When PZT 50/50 (P4mm) (+1.6% (001) biaxial strain) is calculated with DFT-PBEsol, the cell volume per atom is 14 Å³/atom.
In experiments on HfSiO4 (I41/amd), the formation enthalpy is -2050 kJ/mol, or -3.542 eV/atom (powder, 298 K, drop solution calorimetry). We ran SevenNet-0+D3(BJ) (machine-learned potential) on hafnium silicate (P2) and found that its heat of formation is -3.1 eV per atom.
We ran DFT-PBE on Al3GaPAs3 (R3m) (-2% (0001) biaxial strain) and found that its cell parameter a is 3.935 Å, its c-axis lattice parameter is 39.72 Å, its density is 3.801 g cm⁻³, its mean nearest-neighbour (NN) spacing is 2.420 Å, its shortest Al nearest-neighbour distance is 2.387 Å and its longest Al–X distance (X = first-shell neighbor) is 2.478 Å.
We ran DFT-PBE on NbTaCN (R3m) (-1% (10-10) biaxial strain) and found that its DOS within ~0.2 eV of EF is 0.294 states/eV per atom, its Fermi velocity averaged over the Fermi surface is 7.788 10⁵ m/s, its energy relative to the unstrained structure is 4.185 meV/atom and its average in-plane stress (tensile positive) is -6.061 GPa.
Experimentally, In (I4/mmm) has a volume of 26.02 Å³/atom (diffraction). We ran MACE-MPA-0 (machine-learned potential) on indium (Im-3m) and found that its cell volume per atom is 27 Å³/atom.
We ran DFT-PBEsol on TiTaRu2 (P4/mmm) and found that its cell parameter a is 3.063 Å, its c-axis lattice parameter is 6.292 Å, its density is 12.13 g cm⁻³ and its mean nearest-neighbour (NN) spacing is 2.658 Å.
We ran MACE-MPA-0 (machine-learned potential) on Sn2CaBaO6 (Fm-3m) (in the BaCaTi2O6 lattice) and found that its Hill-averaged shear modulus GH is 122.0 GPa, its Hill-averaged Young's modulus is 315.3 GPa, its elastic modulus C11 is 466.1 GPa, its elastic modulus C12 is 145.8 GPa, its elastic modulus C44 is 101.7 GPa and its polycrystalline Poisson's ratio ν (Hill average) is 0.292.
When SnPbSeTe (P4/mmm) (+3% uniaxial strain along [001]) is calculated with DFT-r2SCAN, the energy relative to the unstrained structure is 9.503 meV/atom and the uniaxial stress σ (positive in tension) is 3.081 GPa.
We ran PET-OMat-S (machine-learned potential) on NiNa2O2 (I4/mmm) (remark: not the ground state) and found that its elastic modulus C44 is 26.71 GPa, its polycrystalline Poisson's ratio ν (Hill average) is 0.241, its longitudinal acoustic velocity (polycrystalline average) is 5.211 km s⁻¹, its transverse sound velocity vt of the polycrystalline aggregate is 3.046 km s⁻¹ and its Debye temperature from elastic constants is 412.6 K.
We ran DFT-PBEsol on Ir2FeMoB2 (Pmn2_1) (+2% (010) biaxial strain) and found that its longest Ir–X distance (X = first-shell neighbor) is 2.237 Å and its strain perpendicular to the (010) plane is -2.598 %.
When MnTh2N3 (C2/m) is calculated with r²SCAN+rVV10, the magnetic moment per atom is 0.0 μB/atom.
We ran MACE-MPA-0 (machine-learned potential) on GaAlIn2S6 (R3) and found that its bulk modulus B0 is 72 GPa.